DFT results

crystal & symmetry & system & functional & remark & result & experiment \\
\hline
1T-titanium diselenide & - & sheet, 1 layer & optB88-vdW & - & formation enthalpy -1.09 eV atom⁻¹ & - \\
Cu2Al3 & R-3m & Au substituting for Cu, 25% Au & PW91 & - & DOS near E_F (about ±0.4 eV) 0.306 states/eV per atom & - \\
Al₂GeSiO₇(010) surface & Cm & 7.8 Å film & MACE-MPA-0 (machine-learned potential) & - & surface energy per unit area 1.59 J/m^2 & - \\
CuSnF6 & P-1 & neutral Cu vacancy, 32-atom cell & DFT (PBEsol) & - & total spin magnetic moment of the cell 5 μ_B; largest local spin magnetic moment μ_spin 1.042 μ_B & - \\
titania(001) surface & Pnma & 9.0 Å film & DFT (PBEsol) & - & surface energy per unit area 0.79 J/m^2 & TiO2 (rutile, P42/mnm): mean surface energy = 2.2 J/m² (surface enthalpy) \\
Ga2Al2GeO8 & C2/m & neutral O vacancy (next to 1 Al and 2 Ga), 39-atom cell, from the pure elements & WC & doubtful: it includes the strain energy of another functional's geometry & E_form 3.83 eV & - \\
Hg₄ZnTe₅(112̄0) surface & R3m & 6.8 Å film & hybrid DFT (HSE06) & - & calculated electronic band gap 1.52 eV & - \\
C11b Cr₂Al(110) surface & I4/mmm & 4.1 Å film & DFT (LDA) & doubtful: it includes the strain energy of another functional's geometry & surface energy per unit area 2.51 J/m^2 & - \\
η2-AlCu & C2/m & Al_Cu[0] defect (site 1 of 3), 30-atom cell & DFT (PBE) & - & average displacement of first-nearest-neighbor atoms away from the defect site 0.050 angstrom; maximum displacement of a host atom from its unrelaxed position 0.130 angstrom & - \\
Hf₃ZrS₄Se₄ & Pm & sheet, 2 layers & hybrid DFT (HSE06) & - & calculated electronic band gap 1.27 eV & - \\
Ba₂ZrSnO₆ & P4/mmm & - & MS2 & - & calculated electronic band gap 2.32 eV & BaZr0.5Sn0.5O3 (alloy, Pm-3m): band gap = 4.2 eV (UV-vis diffuse reflectance at room temperature) \\
shcherbinaite (vanadia) & - & (010) facet, 11.6 Å film & DFT (LDA) & - & valence band maximum below the vacuum level 6.58 eV & - \\